Computed values

MACE-MPA-0 (machine-learned potential) predicts that LiFeHf2O6 (space group R3) has a Voigt–Reuss–Hill shear modulus of 54.74 GPa, a Young's modulus (Voigt–Reuss–Hill average) of 143.3 GPa, a second-order elastic constant C11 of 231.4 GPa, a second-order elastic constant C12 of 100.9 GPa, a second-order elastic constant C13 of 68.44 GPa and a second-order elastic constant C33 of 196.2 GPa.
r2SCAN gives RbKAgNbO4 (space group I-4) an enthalpy of formation of -1.99 eV/atom.
OFR2 predicts that YPdP (space group P6₃/mmc) ((0001) biaxial strain, ε = +3%) has a V/N of 19.0 Å3/atom.
PBEsol predicts that TiNbZn₂ (space group P4/mmm) (+1% uniaxial deformation along [100]) has a lowest zone-center optical phonon frequency (negative if imaginary) of 148.3 1/cm.
As measured, unstrained AlN (P63mc) has an electronic permittivity of 4.6 and a refractive index of 2.2. LDA predicts that AlN (sheared by +3.38% between the [0001] and [112̄0] axes) has a mean high-frequency relative permittivity of 4.470 and a mean long-wavelength refractive index of 2.114.
Measurements on Ta2C (P-3m1) find a volume of 13.77 Å³/atom (293 K, diffraction). HSE06 gives α-Ta₂C a V/N of 13.7 Å3/atom.
r2SCAN predicts that K₂PF₅ (space group I4mm) has a lowest zone-center optical phonon frequency (negative if imaginary) of 72.56 1/cm, a mean high-frequency relative permittivity of 2.107, a mean long-wavelength refractive index of 1.452 and a birefringence (ne − no) of -0.045.
PBEsol predicts that ordered Mg₀.₅Hg₀.₂₅Zn₀.₂₅Se (space group I4̄2m) has a bulk modulus B0 of 52 GPa.
PET-OMat-S (machine-learned potential) gives ordered Mg₀.₅Hg₀.₅Se₀.₂₅Te₀.₇₅ (space group P4̄m2) an enthalpy of formation of -0.52 eV/atom.
HSE06 predicts that ordered Cd₀.₅Zn₀.₅Se₀.₅Te₀.₅ (space group R3m) has a calculated min. direct gap of 0.839 eV.
HSE06 gives RuRh₇ (space group Fm3̄m) an enthalpy of formation of 0.02 eV/atom.
LDA gives MgNb₂Ir₃ (space group P4/mmm) an electronic DOS in a window of about ±0.2 eV centered on the Fermi energy of 0.809 states/eV per atom.
Measurements on CuSnF6 (P-1) find a volume of 13.44 Å³/atom (diffraction). r²SCAN+rVV10 predicts that CuSnF₆ (space group P1̄) has a V/N of 12.5 Å3/atom.
mBJ predicts that HgCd3Se2Te2 (space group Amm2) has a calculated band gap of 1.02 eV.
HSE06 gives Nb2N (space group P63/mmc) a V/N of 13.4 Å3/atom.
PET-OMAD-S (machine-learned potential) predicts that Sr₂AuO₂F (space group R3̄m) has a V/N of 18.8 Å3/atom.
HSE06 gives BaMgTl₃ (space group I4̄m2) (remark: without LO-TO splitting) a maximum zone-center phonon frequency (no LO-TO splitting) of 166 1/cm.
HSE06 predicts that BaCuSn₂Ge (space group I4mm) has an enthalpy of formation of -0.39 eV/atom.
SOGGA predicts that In₃AlN₃P (space group P3m1) has an enthalpy of formation of -0.16 eV/atom.
LDA gives Ca₂MgNSb (space group P4/mmm) a second-order elastic constant C44 of 70.25 GPa, a νH of 0.182, a longitudinal sound velocity vl (polycrystalline) of 6.127 km s⁻¹, a transverse acoustic velocity vT in polycrystalline form of 3.819 km s⁻¹ and a θD from elastic constants of 465.2 K.
HSE06 gives Ta₂NbC₂Si (space group I4mm) an enthalpy of formation of -0.40 eV/atom.
r2SCAN gives Ga₄AsBi₃ (space group R3m) a lattice constant a of 4.376 Å, a unit-cell parameter c of 42.92 Å, a theoretical density of 6.866 g/cm^3 and an average distance from each atom to its closest neighbor of 2.635 Å.
MACE-MPA-0 (machine-learned potential) gives hexagonal InFeO3 (space group P63/mmc) (at 3 GPa) (remark: not the ground state) a lowest zone-center optical phonon frequency (negative if imaginary) of 75.04 1/cm.
PBEsol+SOC gives NdScSi (space group I4/mmm) an electronic DOS in a window of about ±0.2 eV centered on the Fermi energy of 4.227 states/eV per atom, a maximum site-projected spin moment of 3.155 Bohr magnetons and a highest atom-resolved orbital moment mL in absolute value of 3.650 Bohr magnetons.